Computed values

Bi4O4TeSe [Cmmm, No. 65] | SevenNet-l3i5 (machine-learned potential) | formation energy referenced to the I4/mmm phases of Bi2O2Se and Bi2O2Te 3.550 meV per atom
MnZnPd2 [Pmmm, No. 47], (110) facet, 6.7 Å thick layer | PBE | DOS within ~0.2 eV of EF 0.423 states/eV per atom | spin polarisation of the electronic states near the Fermi level -18.56 % | largest single-site spin moment (m_max) 3.947 Bohr magnetons
LuNaSSe [I41md, No. 109], (100) facet, 11.2 Å thick layer | PBE | ionization potential (IP) 5.13 eV
Li4PH [C2/c, No. 15] | HSE06 | calculated widest gap in the density of states around EF 1.845 eV | calculated HOMO-LUMO gap 1.845 eV
CuTiSn [P63mc, No. 186], (10-10) facet, 15.3 Å thick layer | PBE | average nearest-neighbour interatomic distance 2.671 angstrom | separation of the film's two opposite outermost atomic planes 14.24 angstrom | separation of the closest pair of atoms 2.554 angstrom
titanium(III) oxide chloride (TiOCl) [Pmmn, No. 59] | r²SCAN+rVV10 | DOS within ~0.2 eV of EF 0.514 states/eV per atom
tetragonal γ-lithium metaaluminate, (001) facet, 4.7 Å thick layer | PW91 | ionization potential (IP) 6.17 eV
PtPd [I41/amd, No. 141], (110) facet, 8.4 Å thick layer | PET-OMAD-S (machine-learned potential) | surface energy σ 2.08 J/m2
ScInAlN3 [P3m1, No. 156], titanium substitutional on indium, -1.5% biaxial strain in the (0001) plane, 1/4 doping | PBEsol | cell parameter a 3.075 angstrom | c 7.594 angstrom | ⟨dNN⟩ (dopant site, 6-fold coordination) 2.179 angstrom | relative change in mean atomic volume -0.904 %
alpha-germanium(II) selenide | LDA (VWN) | calculated min. direct gap 0.839 eV [measured: smallest direct gap 1.15 eV (single crystal, room-temperature absorption)]
Sn3Si5Ge4 [P31m, No. 157] | MACE-MPA-0 (machine-learned potential) | average volume per atom 24.9 Å3/atom
Hf2ZrTiO8 [Pmm2, No. 25] | vdW-DF-cx | average volume per atom 19.7 Å3/atom
Mg2CdZnO4 [P3m1], neutral Zn interstitial, 32-atom cell, from the pure elements | LDA (remark: doubtful: it includes the strain energy of another functional's geometry) | E_form 1.49 eV
SrCuSb [P63/mmc], neutral Cu interstitial, 24-atom cell | WC (remark: doubtful) | DOS within ~0.4 eV of EF 0.206 states/eV per atom
Ag3Cu3Sn2 [Pmm2], under -0.75% of biaxial strain in the (100) plane (on the ordered crystal's own axes) | r2SCAN | DOS within ~0.4 eV of EF 0.241 states/eV per atom
AlIn5N6 [P31m, No. 157], (10-10) facet, 15.8 Å thick layer | PBE | average nearest-neighbour interatomic distance 2.048 angstrom | separation of the film's two opposite outermost atomic planes 14.32 angstrom | separation of the closest pair of atoms 1.891 angstrom